Calculated properties

Task: estimate the GGA-PBEsol result for orthorhombic SnSi5Ge6 (Pmm2, no. 25) (uniaxially strained by -1.5% along [010]).
Answer: E_strained − E_unstrained 2.111 meV atom⁻¹ and tension-positive uniaxial stress -2.018 GPa

Measurements on In0.5Al0.5N (alloy, wurtzite, P63mc) find an optical gap of 2.56 eV (film, sputtered on sapphire, degenerate n-type 10^20-10^21 cm-3, Burstein-Moss shifted).
Q: What does GGA-PBEsol give for trigonal ordered In0.5Al0.5N (P3m1, no. 156)?
A: The theoretical E_g^dir is 0.541 eV.

Task: estimate the GGA-PBE result for monoclinic ordered Hf0.5Zr0.5SnS4 (C2/m, no. 12) (+1% [010] uniaxial strain, lateral dimensions fixed).
Answer: theoretical E_g^dir 0.267 eV

Task: estimate the GLLB-SC result for monoclinic PbSnS2 (C2/m, no. 12).
Answer: theoretical E_g^dir 0.170 eV

Experimentally, Ba2YNbO6 (Fm-3m) has a band gap of 3.8 eV (powder, diffuse reflectance).
Task: estimate the GW (G₀W₀@PBE) result for cubic double perovskite Ba2YNbO6.
Answer: theoretical E_g 4.4 eV

Q: What does GGA-PBEsol give for tetragonal Pb2TiSnO6 (I4/m, no. 87) (remark: doubtful)?
A: The harmonic average of the effective mass of holes over crystal directions is 0.902 m₀.

Task: estimate the r²SCAN result for tetragonal TaRu2Al (P4/mmm, no. 123) (applied [100]–[001] shear of +5.4%).
Answer: frequency of the lowest Γ-point optical mode (negative values denote imaginary frequencies) 141.4 cm⁻¹

Task: estimate the GGA-PBE result for monoclinic ordered Si0.5Ge0.5 (C2/c, no. 15).
Answer: atomic volume 22 A^3/atom

Task: estimate the GGA-PBE result for monoclinic LiFeP2O7 (P21, no. 4) (FM ordering) (remark: doubtful).
Answer: magnetic moment 0.5 μ_B/atom

In the lab, WS2 (R3m) shows a volume of 17.74 Å³/atom (diffraction).
Task: estimate the GFN1-xTB (tight binding) result for 3R-WS2.
Answer: atomic volume 17 A^3/atom

Task: estimate the EAM (force field) result for trigonal Co7Pd3 (P3m1, no. 156).
Answer: atomic volume 12 A^3/atom

Q: What does GGA-PBEsol give for rhombohedral ordered CdS0.4Se0.2Te0.4 (R3m, no. 160) ((0001)-plane biaxial strain: -1%)?
A: The atomic volume is 29 A^3/atom.